{"formula": "chernovite-(Y) (yttrium orthoarsenate)", "xc": "LDA", "volume [Å³/atom]": 12.6, "measured": "volume 12.40 Å³/atom (diffraction)"}
{"formula": "strontium titanium oxide", "sg": "P4mm, No. 99", "xc": "RPBE", "volume [Å³/atom]": 12.7, "measured": "SrTiO3 (Pm-3m): volume 11.91 Å³/atom (diffraction)"}
{"formula": "MgCdZn2Se4", "sg": "Cm, No. 8", "xc": "PET-OMat-S (machine-learned potential)", "volume [Å³/atom]": 26.0}
{"formula": "ZnCd2Se2Te", "sg": "P3m1, No. 156", "xc": "Stillinger-Weber (force field)", "volume [Å³/atom]": 27.9}
{"formula": "SnSiO4", "sg": "P-42_1m, No. 113", "xc": "LDA", "volume [Å³/atom]": 9.7}
{"formula": "Zn4SeS3", "sg": "P-43m, No. 215", "xc": "rSCAN", "volume [Å³/atom]": 20.2}
{"formula": "L12 PtNi3", "sg": "Pm-3m, No. 221", "xc": "SevenNet-l3i5 (machine-learned potential)", "volume [Å³/atom]": 12.2}
{"formula": "Y2PN", "sg": "P4/mmm", "xc": "WC", "volume [Å³/atom]": 18.4}
{"formula": "In3P2As", "sg": "Imm2, No. 44", "xc": "PBEsol", "volume [Å³/atom]": 26.3}
{"formula": "LaYTa2O8", "sg": "C2, No. 5", "xc": "PBEsol", "volume [Å³/atom]": 12.8}
{"formula": "K2ClI", "sg": "P4/mmm, No. 123", "xc": "PBE", "volume [Å³/atom]": 40.3}
{"formula": "Mo3Co3SnGeSi2", "sg": "Pm", "xc": "r2SCAN+rVV10", "volume [Å³/atom]": 14.4}